formula, space group, functional, cell volume per atom [Å^3/atom], observed
Pb2Si3Ge5, Imm2, r2SCAN, 25, -
In2Al3As2P3, Cm, MACE-MPA-0 (machine-learned potential), 24, -
InGaSSe, P63mc, r2SCAN+D3(BJ), 25, -
Ga6P5N, Cm, r2SCAN, 19, -
HfO2, P42/nmc, PBE, 11, HfO2 (P21/c): volume = 11.53 Å³/atom (diffraction)
Au, Fm-3m, r2SCAN, 18, volume = 16.96 Å³/atom (diffraction)
CoCuGaAs, Pmn21, r2SCAN, 14, -
ZrGeO4, P21/c, PBE, 11, ZrGeO4 (I41/a): volume = 10.41 Å³/atom (diffraction)
Al3GaPAs3, Pm, PBE, 23, -
L12 Fe3Pd, -, MEAM (force field), 13, volume = 13.91 Å³/atom (diffraction)
Ge3C, P63mc, PBEsol, 17, -
ScAuGe, F-43m, PET-OMat-S (machine-learned potential), 21, ScAuGe (P63mc): volume = 18.34 Å³/atom (diffraction)
TaNbC2, R-3m, PBEsol, 11, -
L12 Pd3Pt, -, PBE, 15, -
BTaO4, I41/amd, PBEsol, 9, volume = 8.82 Å³/atom (diffraction)
ThSi2-type BaGe2, -, PET-OMat-S (machine-learned potential), 29, volume = 27.76 Å³/atom (diffraction)